First-principles data

Calculations on Mo2 N1 Zn1 (space group P6̄m2, hexagonal) with DFT-r2SCAN yield a magnetization M of 0.00 μB per atom. With DFT-r2SCAN, we obtain for Ce3 Pd4 Si4 (space group Immm, orthorhombic) (remark: the magnetic order is undecided) a maximum on-site magnetic moment of 0.89 Bohr magnetons, a volume magnetization μ_0M of 0.00 T and an absolute value of the spin polarization at E_F of 0.0 %. With DFT-r2SCAN, we obtain for WIrB4 (space group P-6m2) a formation energy per atom of -0.24 eV per atom. Calculations on MnCl3 (space group R3) with r2SCAN+rVV10 yield a density of 2.94 g cm⁻³ and an atomization energy per atom of 3.23 eV per atom. Calculations on Mg3PN (space group Pm-3m) with r2SCAN+rVV10 yield a volume per atom of 14.2 Å^3/atom. Calculations on Cu1 I1 O2 Sr2 (space group R3̄m, rhombohedral) with DFT-r2SCAN yield a formation energy per atom of -2.15 eV per atom. Calculations on YCoC₂H (space group Amm2, orthorhombic) with DFT-PBE yield a magnetization M of 0.00 μB per atom. With r2SCAN+rVV10, we obtain for BiInO3 (space group Pnma) an incompressibility of 154 GPa. With DFT-HSE06, we obtain for Ac1 Cl6 Lu1 (space group C2, monoclinic) a calculated minimum direct band gap of 6.36 eV. With DFT-r2SCAN, we obtain for NiCrSbO6 (space group C2/m) (remark: the magnetic order is undecided) a magnetization M of 0.33 μB per atom. Calculations on B3 Co7 Y2 (space group P6/mmm, hexagonal) with DFT-r2SCAN (remark: the magnetic order is undecided) yield a maximum on-site magnetic moment of 1.95 Bohr magnetons, a volume magnetization μ_0M of 0.48 T and an absolute value of the spin polarization at E_F of 61 %. Experimentally, B3 Co7 Y2 (P6/mmm) has an ordered moment of 0.5 μB (for Co, Co 6i1 site, neutron diffraction) and a saturation moment per atom of 0.1767 μB (polycrystal, 4.2 K, magnetisation to 9 T). With DFT-r2SCAN, we obtain for Si1 Y1 Zn1 (space group I4̄m2, tetragonal) a density of 5.16 g cm⁻³, an energy relative to competing phases of 40 meV atom⁻¹, an atomization energy per atom of 4.11 eV per atom and a N(E_F) of 0.40 per eV per atom. Calculations on Cs1 Li1 Mn2 Sb2 (space group I4mm, tetragonal) with r2SCAN+rVV10 yield a volume per atom of 27.8 Å^3/atom. Calculations on F5 Lu2 Na1 O1 (space group P1, triclinic) with DFT-HSE06 yield a calculated minimum direct band gap of 7.50 eV. With DFT-r2SCAN, we obtain for Mn5Co8Ge3 (space group R-3m) a density of 8.71 g cm⁻³, an atomization energy per atom of 4.34 eV per atom and a N(E_F) of 0.43 per eV per atom. With DFT-HSE06, we obtain for HfOS (hafnium oxysulfide) (space group P3m1, trigonal) a calculated minimum direct band gap of 3.62 eV. With GW (G0W0 from HSE06), we obtain for C1 I1 Pa1 (space group P4/nmm, tetragonal) (start: HSE06) a calculated energy gap of 1.83 eV. With r2SCAN+U, we obtain for Co2 Li2 O11 P3 (space group P1, triclinic) a maximum on-site magnetic moment of 3.02 Bohr magnetons, a volume magnetization μ_0M of 0.00 T and an energy by which FM order is favored over the best competing order of -6 meV per magnetic atom. Calculations on ZnGa2S4 (space group P-42m) with DFT-r2SCAN yield a magnetization M of 0.00 μB per atom. With LAK, we obtain for Si (elemental silicon) (space group I4̄2d, tetragonal) a volume per atom of 22.1 Å^3/atom. As measured, Si (Fd-3m) has a volume of 20.02 Å³/atom (300 K, diffraction). Calculations on Cs2Co2O5 (space group P63) with DFT-r2SCAN yield a magnetization M of 0.00 μB per atom. With r2SCAN+rVV10, we obtain for TaWSe4 (space group Pmma) (remark: the magnetic order is undecided) a maximum on-site magnetic moment of 0.12 Bohr magnetons, a volume magnetization μ_0M of 0.04 T, an absolute value of the spin polarization at E_F of 14 % and an energy by which FM order is favored over the best competing order of 1 meV per magnetic atom. With DFT-r2SCAN, we obtain for Zn2Ru2O7 (space group P-31m) a volume per atom of 15.3 Å^3/atom. Calculations on Cu1 I1 Mn1 Se1 (space group P4/nmm, tetragonal) with DFT-r2SCAN yield a magnetization M of 0.00 μB per atom. With DFT-r2SCAN, we obtain for Hf1 Lu1 O6 Ta1 (space group Cc, monoclinic) a magnetization M of 0.00 μB per atom. With DFT-HSE06, we obtain for F2 O4 S1 Th1 (space group P4/n, tetragonal) a calculated minimum direct band gap of 7.30 eV. With DFT-r2SCAN, we obtain for B1 Fe2 S1 (space group P6₃/mmc, hexagonal) a volume per atom of 11.3 Å^3/atom. With r2SCAN+U, we obtain for RbFeO2 (space group Ima2) a formation energy per atom of -1.77 eV per atom. With DFT-r2SCAN, we obtain for cubic dizirconium carbide a magnetization M of 0.00 μB per atom. With DFT-HSE06, we obtain for Mn5 Se6 (space group R3̄m, rhombohedral) a calculated energy gap of 0.00 eV. Calculations on Ag1 Cu3 S4 Ti1 (space group P4̄3m, cubic) with r2SCAN+rVV10 yield a volume per atom of 18.4 Å^3/atom. Calculations on Cl3 Cs1 Zr1 (space group P6̄m2, hexagonal) with DFT-r2SCAN yield a density of 3.71 g cm⁻³, an energy relative to competing phases of 113 meV atom⁻¹ and an atomization energy per atom of 4.05 eV per atom.